HSE06@PBE predicts that B₂NP [No. 8] (biaxially strained by -0.75% in the (001) plane) has a computed minimum direct band gap of 2.000 eV.
PBEsol gives HfTi₃O₈ [No. 65] (+1% biaxial strain parallel to (001), zero out-of-plane strain) a computed minimum direct band gap of 2.058 eV.
SCAN predicts that Li₈SrMgB₄O₁₂ [No. 10] has a computed minimum direct band gap of 5.144 eV.
PBE gives zero-dimensional perovskite Cs₄PbBr₆ a computed minimum direct band gap of 3.915 eV. In experiments on it, the optical gap is 3.94 eV (single crystal, 295 K, optical absorption).